{"compound": "Cu2As2SeS", "space_group": "#26", "system": "1 + 1 superlattice", "method": "GGA-PBEsol", "volume [Å³ per atom]": 20}
{"compound": "tetragonal LaVO4", "observed": "LaVO4 (P21/c): volume 13.90 Å³/atom (293 K, diffraction)", "method": "r²SCAN", "volume [Å³ per atom]": 15}
{"compound": "TiCrMo2C2N2", "space_group": "#156", "system": "1 + 1 superlattice", "method": "PET-OMat-S (machine-learned potential)", "volume [Å³ per atom]": 10}
{"compound": "Cu6TiIn", "space_group": "#11", "system": "2 + 2 superlattice", "method": "GGA-PBEsol", "volume [Å³ per atom]": 13}
{"compound": "Co4LiGaGe2", "space_group": "#129", "system": "2 + 2 superlattice", "method": "PET-OMat-S (machine-learned potential)", "volume [Å³ per atom]": 12}
{"compound": "Ag3Al", "space_group": "#59", "method": "SevenNet-l3i5 (machine-learned potential)", "volume [Å³ per atom]": 17}
{"compound": "CrRu2Ga2", "space_group": "#139", "method": "MACE-MPA-0 (machine-learned potential)", "volume [Å³ per atom]": 14}
{"compound": "SrFeCoP2", "space_group": "#119", "method": "MACE-MPA-0 (machine-learned potential)", "volume [Å³ per atom]": 16}
{"compound": "Co2ZnSi", "space_group": "#123", "method": "PET-OMat-S (machine-learned potential)", "volume [Å³ per atom]": 11}
{"compound": "Rh2PtTi2Al2", "space_group": "#160", "system": "1 + 1 superlattice", "method": "PET-OMat-S (machine-learned potential)", "volume [Å³ per atom]": 16}
{"compound": "anatase-type SnO2", "observed": "SnO2 (P42/mnm): volume 11.92 Å³/atom (diffraction)", "method": "GGA-PBEsol", "volume [Å³ per atom]": 14}
{"compound": "NbTaCo3Ag", "space_group": "#160", "method": "GGA-PBEsol", "volume [Å³ per atom]": 13}
{"compound": "SrLiCuO2", "space_group": "P-4m2", "system": "2 + 2 superlattice", "method": "rigid-ion Morse (force field)", "remark": "doubtful: it relaxed to a cell whose proportions differ from the given one's by over 8%", "volume [Å³ per atom]": 14}
{"compound": "wurtzite MgS", "space_group": "P63mc", "observed": "MgS (Fm-3m): volume 17.61 Å³/atom (diffraction)", "method": "HSE", "volume [Å³ per atom]": 23}
{"compound": "Cu10InPb", "space_group": "#47", "method": "GGA-PBEsol", "volume [Å³ per atom]": 13}
{"compound": "Hg3ZnSeSTe2", "space_group": "#156", "system": "2 + 2 superlattice", "method": "r²SCAN", "volume [Å³ per atom]": 30}